| Formula | Space group | System | Theory | Result | experimental value |
|---|---|---|---|---|---|
| ordered AlP₀.₅As₀.₅ | Pmn2₁, No. 31 | -2.4% uniaxial strain along [010] | mBJ | computed minimum direct band gap 2.185 eV | - |
| FeNiAl₂ | P4/mmm, No. 123 | - | MACE-MPA-0 (machine-learned potential) | volume 11.8 Å³/atom | - |
| Zr₄MoGa | P4/mcc, No. 124 | - | HSE06 hybrid DFT | volume 20.6 Å³/atom | - |
| Zr₃NbMg₂C₂ | P3̄m1, No. 164 | P3m1 order with 0% unlike pairs | HSE06 hybrid DFT | computed energy band gap 0.00 eV | - |
| LiTaPtZn | F4̄3m, No. 216 | - | N12 | lowest ω_opt(Γ) (< 0 if imaginary) 161.9 cm-1; signed birefringence (n_ε − n_ω) 0.000 | - |
| Hf₂PtNiSi₄ | Pm, No. 6 | +1.5% biaxial strain in the (001) plane, other dimensions held | AM05 | mean density of states in a window of roughly ±0.2 eV centred on E_F 0.305 states/eV per atom; strain energy E_s 7.767 meV per atom; average in-plane stress (σ_xx + σ_yy)/2 (tensile > 0) 5.621 GPa | - |
| Ag₃HgSe₂ | R32, No. 155 | - | GGA-PBEsol | volume 21.7 Å³/atom | - |
| Pb₂ZnGe₂O₇ | P4̄2₁m, No. 113 | at 6 GPa | SevenNet-0 (machine-learned potential) | volume 14.7 Å³/atom | - |
| RuSb | Pnma, No. 62 | +1.6% biaxial strain in the (010) plane | r2SCAN meta-GGA | length of lattice vector a 5.970 Å; unit cell dimension b 3.716 Å; c-axis length 6.698 Å; D_calc 9.961 g cm⁻³; average distance from each atom to its closest neighbor 2.628 Å; shortest bond length from Sb to its first coordination sphere 2.628 Å | RuSb (Pnma): a = 5.961, b = 3.702, c = 6.58 Å (diffraction, on the paper's own axes) |
| RaMgBiH | P3m1, No. 156 | - | GGA-PBEsol | elastic modulus C13 18.70 GPa; elastic modulus C33 36.16 GPa; elastic modulus C44 26.64 GPa; polycrystalline Poisson's ratio ν (Hill average) 0.221; v_L (polycrystal) 2.986 km s⁻¹; transverse sound velocity v_t of the polycrystalline aggregate 1.788 km s⁻¹ | - |
| C₁₀H₈N₂S | P1̄, No. 2 | at 3 GPa | rVV10 | lowest ω_opt(Γ) (< 0 if imaginary) 75.24 cm-1 | - |
| PdCu₄Ni₂ | P1̄, No. 2 | - | PET-OMat-S (machine-learned potential) | bulk modulus B 165 GPa | - |